Zn5Pd in Pmmn by DFT-r2SCAN => formation energy -0.23 eV/atom
Al2In2Ba in P4/nmm by DFT-r2SCAN => formation energy -0.38 eV/atom
InNb3B2 in P63/mmc by DFT-r2SCAN => formation energy -0.54 eV/atom
RhMg2Ge2 in P4/mbm by DFT-r2SCAN => formation energy -0.42 eV/atom
Cu2PdTi2 in P4/nmm by DFT-r2SCAN => formation energy -0.32 eV/atom
Sc5GaSi2 in I4/mcm by DFT-r2SCAN => formation energy -0.71 eV/atom
TlPuO in P4/nmm by DFT-r2SCAN => formation energy -2.00 eV/atom
RaIn2F8 in C2/m by DFT-r2SCAN => formation energy -3.19 eV/atom
PtF4 in P2/c by r2SCAN+rVV10 => formation energy -1.39 eV/atom [experiment: PtF4 (Fdd2): formation enthalpy = -681.2 kJ/mol (at 298 K, by solution calorimetry)]
InPtSc2 in P4/mmm by DFT-r2SCAN => formation energy -0.92 eV/atom
Pd3Sr2 in Immm by DFT-r2SCAN => formation energy -0.62 eV/atom
CuAsOSe in P21 by DFT-r2SCAN => formation energy -0.56 eV/atom
CuNb2As in P21/m by DFT-r2SCAN => formation energy -0.40 eV/atom
Al2PtCa in R3m by DFT-r2SCAN => formation energy -0.85 eV/atom
C5H5CdIN6O in P21/c by r2SCAN+rVV10 => formation energy -0.12 eV/atom
Tb2PrK3Se6 in C2/m by r2SCAN+rVV10 => formation energy -2.04 eV/atom
TcKF5 in C2/c by DFT-r2SCAN => formation energy -2.67 eV/atom
La4SiBi2 in I-42d by r2SCAN+rVV10 => formation energy -1.01 eV/atom
NaCaRh4Ge4 in P4/mmm by DFT-r2SCAN => formation energy -0.70 eV/atom
Lu2Ba3O5F2 in I4/mmm by DFT-r2SCAN => formation energy -3.61 eV/atom
ZnCo9V2 in P4/mmm by DFT-r2SCAN => formation energy 0.00 eV/atom
Sc2RhPt3Si4 in P-4m2 by DFT-r2SCAN => formation energy -1.06 eV/atom
K2NpP2O8 in P-3 by DFT-r2SCAN => formation energy -2.79 eV/atom
CaTa4N6 in Cmcm by DFT-r2SCAN => formation energy -1.32 eV/atom